First-principles data

1. CuRh₅ in C2/m: DFT (r2SCAN) volume 13.4 Å³/atom
2. cubic perovskite TaAgO₃: r2SCAN+rVV10 volume 12.3 Å³/atom [measured: TaAgO3 (R3c): volume 12.10 Å³/atom (diffraction)]
3. Cu₅RuTi₆ in Cmm2: DFT (r2SCAN) volume 14.3 Å³/atom
4. RhCuRu₄Ti₆ in I4/mmm: SOGGA volume 14.1 Å³/atom
5. NaH3O2 in Pbca: HSE06+D3 volume 8.7 Å³/atom
6. La2Sr2Zn in Fmmm: DFT (r2SCAN) volume 40.4 Å³/atom
7. ordered Mg₀.₄Cd₀.₄Zn₀.₂S₀.₆Se₀.₄ in Cm: PET-OMAD-S (machine-learned potential) volume 23.9 Å³/atom
8. Co₄Mn₂PdFe₂ in C2/m: PET-OMat-S (machine-learned potential) volume 11.5 Å³/atom
9. CoCr₈ in I4/mmm: MEAM (force field) volume 11.7 Å³/atom
10. HfZrCrMn3 in R3m: SevenNet-0 (machine-learned potential) volume 14.5 Å³/atom
11. ordered CuHg₂AlTe₁.₅Se₂.₅ in Pm: DFT-PBEsol volume 26.9 Å³/atom
12. ordered AlAs₀.₅Sb₀.₅ in Fdd2: hybrid DFT (HSE06) volume 25.9 Å³/atom